Computed values

ZrO2 (space group I4/mmm) / DFT (r2SCAN) / average volume per atom 14.8 A^3/atom [experimental value: ZrO2 (P21/c): volume 11.73 Å³/atom (298 K, diffraction)]
WSi3 (space group Pmma) / DFT (r2SCAN) / magnetic moment per atom 0.00 Bohr magnetons per atom
WZn3As4 (space group P-1) / r2SCAN+rVV10 / volumetric mass density 7.74 g/cm3 / E_compound − E_competing phases 93 meV atom⁻¹ / energy of cohesion 3.29 eV per atom / electronic DOS g(EF) 0.18 per eV per atom
VCr2CoAs3 (space group C2/m) / r2SCAN+rVV10 / volumetric mass density 6.87 g/cm3 / energy of cohesion 4.14 eV per atom / electronic DOS g(EF) 0.399 per eV per atom
Hf2Ti2Pd (space group I4/mmm) / DFT (r2SCAN) / largest atomic magnetic moment 0.95 Bohr magnetons / magnetization 0.00 T / magnitude of the spin polarisation of the Fermi-level density of states 0.00 % / ferromagnetic stabilization energy relative to the lowest competing magnetic order -18 meV per magnetic atom
Na21CdZr12O35(NO2) (space group Pm) / hybrid DFT (HSE06) / theoretical band-gap energy 4.29 eV
Be2AlF7 (space group R-3) / DFT (r2SCAN) / magnetic moment per atom 0.00 Bohr magnetons per atom
CoPd2ZrO6 (space group Cmmm) / r2SCAN+U / largest atomic magnetic moment 2.56 Bohr magnetons / magnetization 0.00 T / ferromagnetic stabilization energy relative to the lowest competing magnetic order -17 meV per magnetic atom
Bi2SO5 (space group P-1) / r2SCAN+rVV10 / volumetric mass density 7.96 g/cm3 / E_compound − E_competing phases 7 meV atom⁻¹ / energy of cohesion 4.28 eV per atom
CaTe (space group P63/mmc) / the RPA on formation and cohesion (on r2SCAN's orbitals) / RPA cohesive energy 3.75 eV per atom / ACFDT-RPA formation energy -1.86 eV per atom [experimental value: CaTe (B1, Fm-3m): formation enthalpy -263.6 kJ/mol (298.15 K); CaTe (Fm-3m): cohesive energy 662 kJ/mol (heats of formation)]
CdZn2TeSe2 (space group Cc) / hybrid DFT (HSE06) / theoretical smallest direct gap 1.91 eV
perovskite-type RbNbO3 (space group Amm2) / DFT (r2SCAN) / average volume per atom 13.8 A^3/atom [experimental value: volume 13.63 Å³/atom (300 K, diffraction)]
RuSiO4 (space group Cmcm) / DFT (r2SCAN) / largest atomic magnetic moment 1.05 Bohr magnetons / magnetization 0.00 T / ferromagnetic stabilization energy relative to the lowest competing magnetic order -17 meV per magnetic atom
Zn3Bi2 (space group P42/nmc), non-spin-polarized / r2SCAN+rVV10 / E_form 0.17 eV per atom
TbFePt2 (space group P63/mmc) / a learned potential, on a structure that the potential relaxed and DFT didn't / mean atomic volume of the structure optimised with a machine-learned potential and not with DFT 18.30 A^3/atom / ΔEf with both energy and relaxation from an ML potential instead of DFT -0.696 eV per atom / ML-potential decomposition energy (negative if stable, structure relaxed by the potential and not by DFT) 144 meV atom⁻¹
Mg5SiP2 (space group C2/m) / r2SCAN+rVV10 / E_form -0.54 eV per atom
CrTi2Te2 (space group I4/mmm) / DFT (r2SCAN) / magnetic moment per atom 0.00 Bohr magnetons per atom
Sc3Si4Bi3 (space group Pmm2) / r2SCAN+rVV10 / magnetic moment per atom 0.00 Bohr magnetons per atom
Ta3Fe2Si (space group P2/m) / DFT (r2SCAN) / E_form -0.33 eV per atom
SrLaVO4 (space group Cc) / DFT (r2SCAN) / theoretical band-gap energy 0.42 eV
AuSbS2 (space group P21/m) / r2SCAN+rVV10 / magnetic moment per atom 0.00 Bohr magnetons per atom
CdGa6GeAs8 (space group P-42m) / DFT (r2SCAN) / theoretical band-gap energy 0.41 eV
PtSi2P4 (space group P-3) / r2SCAN+rVV10 / volumetric mass density 4.81 g/cm3 / E_compound − E_competing phases 54 meV atom⁻¹ / energy of cohesion 4.66 eV per atom
Ag2MoS4 (space group I-42m) / DFT (r2SCAN) / volumetric mass density 4.17 g/cm3 / energy of cohesion 3.67 eV per atom